- Li2MoO6Te (P21/c): vdW-DF2 ΔHf -2.08 eV atom⁻¹
- cerium tetraboride (P4/mbm): MS2 a 7.158 Å, cell length c 4.072 Å [lab value: a = 7.202, c = 4.093 Å (tetragonal)]
- CaO5Te2 (P21/c): revPBE (remark: of the electrons alone, at long wavelengths) refractive index (RI) 1.84, refractive index anisotropy (Δn) 0.197
- manganese phosphorus triselenide (R-3): PBE0 (remark: in its own antiferromagnetic order) net spin moment 0.00 Bohr magnetons per atom
- K2S5Sn2 (C2/c): vdW-DF2 ΔHf -0.85 eV atom⁻¹
- alpha-Fe2O3 (R-3c): RPBE B0 160 GPa [lab value: bulk modulus = 231 GPa (powder, X-ray diffraction under hydrostatic compression below 30 kbar)]
- Bi2Cl8Hg3S2 (C2/m), on the r2SCAN+rVV10 structure: HSE06 calculated direct band gap 4.12 eV [lab value: band gap = 3.26 eV (optical measurement)]
- AlB2-type ScB2 (P6/mmm): BLYP a 3.155 Å, cell length c 3.577 Å [lab value: a = 3.142, c = 3.508 Å (single crystal, 213 K, single-crystal X-ray diffraction)]